Sn3GeSSe7 (space group Pm, no. 6), atomically thin sheet, 2 monolayers
functional: LDA
calculated smallest direct gap: 0.388 eV

Al2PAs (space group R3m, no. 160), (11-20) face, 4.0 Å thick film
functional: HSEsol
calculated smallest direct gap: 2.905 eV

Pb2SnS3 (space group P21/m, no. 11)
functional: HSE06@PBE
calculated smallest direct gap: 0.551 eV

Al2TeSe (space group R3m, no. 160), atomically thin sheet, 4 monolayers
functional: r2SCAN+D3(BJ)
calculated smallest direct gap: 1.928 eV

Sr2MgH6 (space group P-3m1)
functional: PBE0@PBE
calculated smallest direct gap: 4.859 eV

Sb4SeTe5 (space group C2/m, no. 12), atomically thin sheet, 2 monolayers
functional: HSEsol
calculated smallest direct gap: 0.649 eV

sodium bismuth disulfide (space group R-3m, no. 166), (11-20) face, 4.0 Å thick film
functional: PBEsol
calculated smallest direct gap: 2.538 eV
measured: NaBiS2 (alloy, Fm-3m): band gap = 1.4 eV (nanostructure, optical absorption)

La2WO6 (space group R-3, no. 148), (11-20) face, 6.4 Å thick film
functional: HSE06@PBE
calculated smallest direct gap: 4.960 eV

CdHgZn2S4 (space group P3m1, no. 156), (11-20) face, 8.0 Å thick film
functional: PBE
calculated smallest direct gap: 1.648 eV

Zn2GeS4 (space group I-42m, no. 121)
functional: HSE06@PBE
calculated smallest direct gap: 3.610 eV

K2HgO2 (space group I4/mmm, no. 139), (100) face, 7.8 Å thick film
functional: PBEsol
calculated smallest direct gap: 1.395 eV

Bi4S3Se3 (space group C2/m, no. 12)
functional: PBE+D3(BJ)
calculated smallest direct gap: 0.190 eV

hexagonal lanthanum(III) oxide (space group P-3m1, no. 164), (11-20) face, 7.8 Å thick film
functional: r2SCAN
calculated smallest direct gap: 3.269 eV
measured: La2O3 (C-form, Ia-3): optical gap = 5.6 eV (film, onset of strong absorption, UV absorption edge)

elemental silicon, (111) face, H-passivated thin film, t = 19.0 Å
functional: GLLB-SC
calculated smallest direct gap: 2.319 eV
measured: bulk Si (Fd-3m): smallest direct gap = 3.37 eV (0 K, at Gamma point)

Y2O3 (space group R-3c)
functional: HSE06@PBE
calculated smallest direct gap: 6.200 eV
measured: Y2O3 (Ia-3): band gap = 5.6 eV (approximate value)

SC16 gallium monoarsenide, (001) face, 10.6 Å thick film
functional: LDA
calculated smallest direct gap: 0.595 eV
measured: bulk GaAs (cubic, F-43m): band gap = 1.42 eV (direct)